According to GGA-PBE, NiAs-type zirconium monotelluride [P6<sub>3</sub>/mmc] has a density of states within about 0.2 eV of the Fermi level of 0.417 states/eV per atom.

At the GGA-PBE level, NaH6TeO6F [R3] (-2.4% uniaxial strain along [0001]) shows a volume of 9.7 Å³ per atom.

According to GGA-PBE, L12 ScPd3 [Pm-3m] has a density of states within about 0.2 eV of the Fermi level of 0.640 states/eV per atom, a mean Fermi velocity of 3.740 10⁵ m/s, a shear modulus (Hill average) of 61.54 GPa, a Young's modulus (Hill average) of 161.7 GPa, an elastic constant C11 of 197.4 GPa and an elastic constant C12 of 118.7 GPa.

According to PBE+D3(BJ), 2H-SnS2 [P-3m1] (+1.6% biaxial strain in the (0001) plane) (remark: without LO-TO splitting) has a highest zone-center phonon frequency of 322 cm⁻¹. In the lab, unstrained SnS2 (P-3m1) shows a highest zone-centre phonon of 339 cm⁻¹ (single crystal, room-temperature far-infrared reflectivity).

According to GGA-PBEsol, Pb3S2Se [P-3m1] (-0.75% uniaxial strain along [11-20]) has a mean transverse strain of 0.253 %.

At the r²SCAN level, CdZn2Se3 [P3m1] (P3m1 order with 17% unlike pairs) shows a density of 5.380 g/cm³, a mean distance to the nearest neighbour of 2.495 Å, a lattice constant a of 4.096 Å and a lattice constant c of 20.40 Å.

According to GGA-PBE, Sc<sub>3</sub>InAlN<sub>5</sub> [Imm2] has a hole mass (harmonic mean over directions) of 0.461 m_e.

At the r²SCAN level, copper thiogallate [P3m1] (-2% (0001) biaxial strain) (remark: doubtful) shows a density of states within about 0.2 eV of the Fermi level of 0.039 states/eV per atom.

According to LDA, Ti4W3IrSi8 [Pm] (at 12 GPa) has a volume of 13.1 Å³ per atom.

At the GGA-PBEsol level, Ba<sub>3</sub>ZrHf<sub>2</sub>O<sub>9</sub> [P4/mmm] (+1% (001) biaxial strain) shows an energy relative to the unstrained cell of 3.085 meV/atom and a mean in-plane stress, positive in tension of 3.650 GPa.

According to r²SCAN+rVV10, AlInO3 [R3c] (remark: doubtful: it includes the strain energy of another functional's geometry) has a formation energy of -2.63 eV per atom.

At the SevenNet-l3i5 (machine-learned potential) level, La<sub>4</sub>N<sub>2</sub>Se<sub>3</sub> [Pnnm] shows a shear modulus (Hill average) of 27.00 GPa, a Young's modulus (Hill average) of 70.52 GPa, a Poisson's ratio (Hill average) of 0.306, a longitudinal speed of sound in a polycrystal of 4.099 km/s, a transverse speed of sound in a polycrystal of 2.167 km/s and an elastic Debye temperature of 242.4 K.

According to HSE06, W4S5Se3 [Pm] (Pm order with 35% unlike pairs) has a calculated smallest direct gap of 1.663 eV.

At the PET-OMat-S (machine-learned potential) level, TaGe<sub>3</sub> [Pm-3n] shows a volume of 17.2 Å³ per atom.

According to LDA (VWN), PtSTe [P3m1] (remark: doubtful) has a mean Fermi velocity of 4.626 10⁵ m/s.

According to LDA, glaserite-type K<sub>3</sub>NaSe<sub>2</sub>O<sub>8</sub> has a mean electron effective mass of 0.54 electron masses.

At the GGA-PBE level, BST 50/50 [Amm2] (+3% (001) biaxial strain) shows an energy relative to the unstrained cell of 15.54 meV/atom and a mean in-plane stress, positive in tension of 6.739 GPa.

At the LDA level, FePt<sub>2</sub>Ni [P4/mmm] (remark: not the ground state) shows a net magnetic moment of 1.10 μB per atom.

At the PBE+D3(BJ) level, Hf<sub>2</sub>ZrVTe<sub>8</sub> [P-3m1] shows a net magnetic moment of 0.11 μB per atom.

According to LDA, a nanosheet of Hf<sub>4</sub>ZrS<sub>10</sub> (+3% in-plane uniaxial strain perpendicular to the shortest lattice vector) has a lattice constant a of 3.557 Å, a lattice constant b of 31.85 Å, a mean distance to the nearest neighbour of 2.516 Å, a height between the outermost atoms of 2.847 Å, a shortest distance from Zr to its first shell of neighbours of 2.527 Å and a longest distance from Zr to its first shell of neighbours of 2.559 Å.

At the PET-OMAD-S+D3(BJ) (machine-learned potential) level, Bi<sub>2</sub>SeTe<sub>2</sub> [R3m] shows a volume of 29.7 Å³ per atom.

According to GGA-PBEsol, hexagonal Ni<sub>2</sub>In (at a pressure of 4.5 GPa) (remark: doubtful: the average over energy may be far from the value at the Fermi level itself, and can even change the other way) has a density of states within about 0.2 eV of the Fermi level of 0.657 states/eV per atom.

At the MACE-MPA-0 (machine-learned potential) level, InGa<sub>2</sub>AlO<sub>6</sub> [R3] (-4.5% axial strain in the [1-100] direction) shows an energy relative to the unstrained cell of 17.25 meV/atom and a uniaxial stress, positive in tension of -12.10 GPa.

At the r²SCAN level, Sn<sub>3</sub>Si<sub>5</sub>C<sub>4</sub>Ge<sub>4</sub> [P3m1] (at a pressure of 7.5 GPa) shows a density of states within about 0.4 eV of the Fermi level of 0.139 states/eV per atom.